First-principles data

SevenNet-l3i5 (machine-learned potential) run on MgTaInC (P-6m2) finished: C44 = 14.11 GPa, νH = 0.346, aggregate compressional wave velocity VP = 4.155 km/s, S-wave velocity of the polycrystalline material = 2.015 km/s, Debye temperature from elastic constants = 263.4 K
PET-OMat-S+D3(BJ) (machine-learned potential) run on Mg3Sb2 (P-3m1) finished: C44 = 20.62 GPa, νH = 0.325, aggregate compressional wave velocity VP = 4.223 km/s, S-wave velocity of the polycrystalline material = 2.152 km/s, Debye temperature from elastic constants = 244.7 K [experiment: longitudinal speed of sound = 3.79 km/s, transverse speed of sound = 1.98 km/s, Debye temperature = 241 K (single crystal, calorimetric, T^3 term of low-temperature heat capacity)]